[HSE06@PBE] hexagonal BN, under an applied pressure of 1 GPa: theoretical minimum direct band gap = 4.742 eV [lab value: BN (hexagonal (layered), P63/mmc): smallest direct gap = 6.42 eV (film, 300 K, photocurrent excitation spectroscopy)]
[MACE-MPA-0 (machine-learned potential)] Cu2CdSnO4 in P-3m1, +1% biaxial strain in the (10-10) plane: E_strain = 1.739 meV per atom, mean biaxial stress (tension positive) = 1.839 GPa
[r2SCAN meta-GGA] CoNiRuSi6 in P3m1, -0.75% equibiaxial strain in (0001): DOS near EF (about ±0.2 eV) = 0.358 states/eV per atom
[r2SCAN meta-GGA] SnMgSi2O6 in C2/c: V/N = 13.2 A^3/atom